With PBEsol, we obtain for Mg2Ir5SiB2 (P4/mbm, #127) a formation enthalpy of -0.60 eV per atom.
Calculations on SnGe2As3 (C2/m, #12) with optB86b-vdW yield a theoretical density of 5.44 g/cm3, a formation energy with respect to competing phases of 38 meV/atom and a total density of states (TDOS) at E_F of 0.01 per eV per atom.
With r2SCAN, we obtain for In12V3WO28 (Imm2, #44) (remark: the magnetic order is undecided) a maximum on-site magnetic moment of 0.47 μB, a saturation magnetic polarisation J_s of 0.02 T and an energy gain of the FM state over the most stable alternative spin configuration of 0.0 meV per magnetic atom.
With learned potential, on a structure that it relaxed and DFT didn't, we obtain for the (1 1 0) CaPd2Au4 surface (I4/mmm, #139) (slab: large) an E_ads of OH (MLIP energy and geometry, no DFT relaxation) of -0.14 eV.
With r2SCAN, without spin-orbit coupling, we obtain for Sr2AuSb (Fm-3m, #225) an electron effective mass m* of 0.19 mₑ.
With r2SCAN, we obtain for L12 HfAl3 (Pm-3m, #221) a formation enthalpy of -0.41 eV per atom. Experimentally, HfAl3 (I4/mmm) has a formation enthalpy of -148 kJ/mol (powder, 300 K, high-temperature direct drop calorimetry).
Calculations on WCr2 (Fd-3m, #227) with r2SCAN yield a formation enthalpy of 0.27 eV per atom.
With HSE06+D3, we obtain for Hg3SeS2 (Cc) a V/N of 26.0 Å³ per atom.
With r2SCAN+rVV10, we obtain for Ag2BeSnTe4 (I-42m, #121) a theoretical density of 5.93 g/cm3, a formation energy with respect to competing phases of 57 meV/atom and an energy of cohesion of 3.12 eV per atom.
With r2SCAN, we obtain for AgCuGeSe3 (Cc, #9) a formation enthalpy of -0.26 eV per atom.
Calculations on Nb3Sb3Te4 (I-42m) with r2SCAN+rVV10 yield a V/N of 23.9 Å³ per atom.
With r2SCAN, we obtain for the (1 1 0) HfNbSi surface (P4/nmm, #129) a surface energy of 2.31 J/m2.
Calculations on the (0 0 1) MoRu4Ga3 surface (I4/mmm, #139) (sites: 2) with the study of adsorption in the RPA (on RPBE's orbitals and structures) yield an E_top − E_other for CO (RPA, most favorable other site) of -0.31 eV.
Calculations on Sc3NiSi3 (Pnma, #62) with r2SCAN (remark: the magnetic order is undecided) yield a maximum on-site magnetic moment of 0.07 μB, a saturation magnetic polarisation J_s of 0.03 T, an abs((N_↑ − N_↓)/(N_↑ + N_↓)) at E_F of 1 % and an energy gain of the FM state over the most stable alternative spin configuration of 1 meV per magnetic atom.
With py-sc-fermi, on r2SCAN's energies with HSE06's band edges, we obtain for ordered Mg0.5Hg0.5O (R-3m, #166) an E_F − E_V at 700 K of 1.81 eV and a base-10 logarithm of the hole carrier concentration per cubic centimeter at 700 K of 7.9.
Calculations on TaV2C (Cmcm, #63) (compare: mixture) with PBEsol against the same mixture relaxed again yield a formation energy with respect to competing phases (PBEsol) of 40 meV/atom.
Calculations on MoCd11As24 (P2, #3) with HSE06 yield a calculated bandgap energy of 0.36 eV.
Calculations on the (11-1) surface of Mn8Ni9Al18Sb (C2/m) with r2SCAN yield a surface energy of 1.35 J/m2.
With r2SCAN, we obtain for La2TiPd9 (P4/mmm) a V/N of 17.2 Å³ per atom.
Calculations on SrAs2S4 (P1, #1) with HSE06 yield a calculated smallest direct band-gap energy E_g,dir of 2.19 eV.
Calculations on CaHo2O4 (Fd-3m, #227) with HSE06 yield a static dielectric constant of 12.8.
With r2SCAN, we obtain for the (1 1 0) PdPt6Cu surface (Fm-3m, #225) a surface energy of 1.94 J/m2.
With a fit to the RPA's screening (on r2SCAN's bands), we obtain for PbLa2Te4 (I-42d, #122) a screening parameter μ of 1.22 Å⁻¹.
With PBEsol, we obtain for the (4 1 1) tetragonal Mo5Si3 surface a surface energy of 2.75 J/m2.
Calculations on Mg8Al16Ge8PN31 (Cm, #8) with r2SCANh yield a calculated bandgap energy of 3.54 eV.
With r2SCAN+U, we obtain for the (3 1 1) face of galaxite (MnAl2O4) (on: cation) a NH3 adsorption energy at a metal or metalloid cation site of -2.14 eV.
Calculations on Be2Ge2AsP3 (C2) with HSE06 yield a calculated smallest direct band-gap energy E_g,dir of 1.79 eV and a calculated band gap with SOC of 1.42 eV.
With r2SCAN, we obtain for CaV3O6 (Immm, #71) a V/N of 10.7 Å³ per atom.
With HSE06+D3, we obtain for CdInAsS (R3m, #160) a calculated bandgap energy of 1.00 eV.
With DD-RSH-CAM with spin-orbit coupling, we obtain for CsYSe4 (P4/nbm) a calculated DD-RSH-CAM E_g(min. direct) − E_g(fundamental) of 0.65 eV.
Calculations on Sc5N4 (C2/m) with r2SCAN yield a theoretical density of 4.05 g/cm3, a formation energy with respect to competing phases of 11 meV/atom, an energy of cohesion of 6.31 eV per atom and a total density of states (TDOS) at E_F of 0.27 per eV per atom.
Calculations on Ti2VC2 (R-3m) (no spin) with r2SCAN yield a theoretical density of 4.98 g/cm3, an energy of cohesion of 6.57 eV per atom and a total density of states (TDOS) at E_F of 0.797 per eV per atom.